Computed values

When Mo3S8V (P-6m2, no. 187) is calculated with r²SCAN, the volume is 18.9 Å³ per atom. When BaBiF7Sn (P4/nmm, no. 129) is calculated with r²SCAN, the volume is 15.2 Å³ per atom. When sodium pentasulfide (Na2S5) (Pccn, no. 56) (non-spin-polarized) is calculated with HSE06, the volume is 25.8 Å³ per atom. Experiment gives Na2S5 (Pnma) a volume of 23.19 Å³/atom (diffraction). When CuHgO2 (P4_12_12, no. 92) is calculated with r2SCAN+U, the volume is 14.1 Å³ per atom. When Ca2CuSe3 (Pnma) is calculated with r²SCAN, the volume is 23.8 Å³ per atom. We ran r²SCAN on GeW2 (P4/nmm, no. 129) and found that its volume is 15.4 Å³ per atom. When Mo2SiO5 (P-62m) is calculated with r²SCAN, the volume is 12.0 Å³ per atom. When AuOSb (P2_1/m, no. 11) is calculated with r2SCAN+rVV10, the volume is 19.0 Å³ per atom. We ran r2SCAN+U on CaLaMnNbO6 (P2_1, no. 4) and found that its volume is 12.8 Å³ per atom. We ran r2SCAN+U on La2O2(N2)(NO3)2 (C2/m) and found that its volume is 14.8 Å³ per atom. We ran r²SCAN on Co3Fe2Sn (P-3m1, no. 164) and found that its volume is 12.7 Å³ per atom. When AgCrVO4 (P-1) is calculated with r2SCAN+U, the volume is 13.3 Å³ per atom. We ran r²SCAN on O2PtZn (P3m1, no. 156) and found that its volume is 12.4 Å³ per atom. When CCo8F9Mg4NO40Si16 (P1, no. 1) is calculated with r2SCAN+U+rVV10, the volume is 11.7 Å³ per atom. When MgMoO (P4/nmm, no. 129) is calculated with r²SCAN, the volume is 11.7 Å³ per atom. We ran r²SCAN on BaGeIrO6 (P-31c, no. 163) and found that its volume is 14.6 Å³ per atom.